With PET-OMat-S (machine-learned potential), we obtain for HgVTi (I4mm, #107) an average volume per atom of 17 Å3/atom.
Calculations on TaRuS4 (P21/c) with CHGNet 0.3.0 (machine-learned potential) yield an average volume per atom of 17 Å3/atom.
With PET-OMat-S+D3(BJ) (machine-learned potential), we obtain for YGdO3 (P3m1) (-2% uniaxial strain along [1-100]) an average volume per atom of 14 Å3/atom.
Calculations on ZrTaS₄ (P-6m2, #187) with PBE+D3(BJ) yield an average volume per atom of 20 Å3/atom.
Calculations on SnSeTe (P3m1, #156) with optB88-vdW yield an average volume per atom of 29 Å3/atom.
Calculations on Cu₃Co₂ (R-3m, #166) with EAM (force field) yield an average volume per atom of 12 Å3/atom.
Calculations on TiMo2SiC4 (P3m1) (P3m1 order with 30% unlike pairs) with SevenNet-l3i5 (machine-learned potential) yield an average volume per atom of 12 Å3/atom.
Calculations on Cd₃SSeTe (P3m1, #156) with Stillinger-Weber (force field) yield an average volume per atom of 29 Å3/atom.
With CHGNet 0.3.0 (machine-learned potential), we obtain for TiNbO4 (I-4m2) an average volume per atom of 13 Å3/atom.
With AM05, we obtain for BiInAu₄ (P-6m2, #187) (at 8 gigapascals) an average volume per atom of 19 Å3/atom.
Calculations on Al2PAs (P-4m2) with GFN1-xTB (tight binding) yield an average volume per atom of 21 Å3/atom.
Calculations on Co₅PdGeSi₅ (Pmm2, #25) with DFT (PBEsol) yield an average volume per atom of 12 Å3/atom.
Calculations on ZrPbSn₂O₆ (Fm-3m, #225) with MACE-MPA-0 (machine-learned potential) yield an average volume per atom of 15 Å3/atom.
Calculations on MgHgS2 (R3m) with r2SCAN+rVV10 yield an average volume per atom of 22 Å3/atom.
Calculations on hexagonal-diamond Ge with PET-OMat-S (machine-learned potential) yield an average volume per atom of 24 Å3/atom. When Ge (Fd-3m) is measured, the volume is 22.64 Å³/atom (298 K, diffraction).
Calculations on Fe (Fm-3m, #225) with DFT (PBEsol) yield an average volume per atom of 10 Å3/atom. Experimentally, Fe (Im-3m) has a volume of 11.78 Å³/atom (298 K, diffraction).